| Compound | Symmetry | System | Method | Remark | Valence band maximum below the vacuum level [eV] | experiment |
|---|---|---|---|---|---|---|
| ScCuS<sub>2</sub> | P3m1 | (11-20)-oriented surface, 5.6 Å slab | PBE | - | 4.91 | - |
| BaCd<sub>2</sub>P<sub>2</sub> | P-3m1 | (11-20)-oriented surface, 8.9 Å slab | PBE | - | 3.86 | - |
| γ-gallium(II) selenide | R3m | 2D sheet, N = 3 layers | PBE0@PBE | - | 5.99 | GaSe (P-6m2): ionisation energy 5.4 eV (ultraviolet photoemission in ultrahigh vacuum) |
| TiO2-II | Pbcn | (010) surface, 5.5 Å film | PBE | - | 7.33 | TiO2 (anatase, I41/amd): ionisation energy 7.3 eV (valence band maximum relative to vacuum) |
| PbBr2 | Cmce | sheet, 1 layer | rev-vdW-DF2 | - | 7.18 | - |
| calcia | - | (001)-oriented film, ≈14 Å thick, Ca → Sr substitution at the outermost Ca sites | rSCAN | - | 3.12 | - |
| 3R-MoS2 | R3m | sheet, 3 layers | optB86b-vdW | doubtful | 5.49 | MoS2 (2H monolayer, P63/mmc): ionisation energy 6.02 eV (monolayer, UPS) |
| K<sub>2</sub>PtC<sub>2</sub> | - | (11-20)-oriented film, thickness ≈ 10 Å, indices referred to the ordered cell | PBEsol | - | 2.34 | - |
| rock-salt magnesium selenide | - | (001)-oriented surface, 10.9 Å slab | HSE06@PBE | - | 5.92 | - |
| ordered In<sub>0.8</sub>Al<sub>0.2</sub>P<sub>0.4</sub>As<sub>0.6</sub> | I-4m2 | (100)-oriented surface, 6.3 Å slab | PBEsol | - | 5.06 | - |
| Ga<sub>2</sub>AlN<sub>3</sub> | Imm2 | (010)-oriented surface, 9.5 Å slab | PBE | - | 5.84 | - |
| WSSe | P-3m1 | 2D sheet, 1-layer-thick film | PBE+D3(BJ) | doubtful | 5.77 | - |
| CuPt-ordered Al<sub>0.5</sub>Ga<sub>0.5</sub>As | R3m | (11-20)-oriented surface, 8.0 Å slab | PBE | - | 5.16 | - |
| ilmenite-type zinc metastannate | - | (0001)-oriented surface, 9.5 Å slab | PBE+D3 | - | 6.88 | - |
| rutile-type silicon dioxide | - | (100)-oriented surface, 12.7 Å slab | HSE06@PBE | - | 9.95 | SiO2 (amorphous): ionisation energy 9.4 eV |
| ordered YSc<sub>0.5</sub>In<sub>0.5</sub>N<sub>2</sub> | R3m | (11-20)-oriented surface, 5.0 Å slab | LDA | - | 3.52 | - |
| Hg<sub>2</sub>ZnSTe<sub>2</sub> | Imm2 | (010)-oriented surface, 8.8 Å slab | PBE+D3 | - | 4.62 | - |
| ordered Ga<sub>0.4</sub>Al<sub>0.6</sub>As<sub>0.8</sub>Sb<sub>0.2</sub> | R3m | (11-20)-oriented surface, 8.2 Å slab | PBEsol | - | 5.08 | - |
| MgBe<sub>2</sub>As<sub>2</sub> | P-3m1 | (11-20)-oriented surface, 15.1 Å slab | LDA | - | 4.65 | - |
| hexagonal lutetium(III) oxide | - | (0001)-oriented surface, 11.4 Å slab | WC | - | 6.43 | - |
| Na3PSe4 | P-421c | (100) surface, 11.1 Å film | PBE | - | 5.41 | - |
| ordered Hg<sub>0.5</sub>Zn<sub>0.5</sub>Se | P3m1 | (11-20)-oriented surface, 6.2 Å slab | RPBE | - | 5.59 | - |
| cesium monoxide | Pnnm | (001)-oriented surface, 6.3 Å slab | PBEsol+D3 | - | 1.00 | - |
| CuInSSe | Cc | (010)-oriented surface, 4.1 Å slab | PBE | - | 5.38 | - |